| compound | symmetry | case | method | theoretical Eg [eV] | experiment |
|---|---|---|---|---|---|
| In2GaAlO6 | Cm | - | PBE0@PBE | 3.70 | - |
| GaAl2N3 | P63mc | - | HSE06@PBE | 4.56 | GaAl2N3 (alloy, P63mc): band gap = 4.87 eV (film, optical transmittance and reflectance) |
| BaCaF4 | R-3m | on the lattice of SrCaF4 | r²SCAN | 7.59 | - |
| SnGe3O8 | C2 | on the lattice of SnSi3O8 | GGA-PBEsol | 2.74 | - |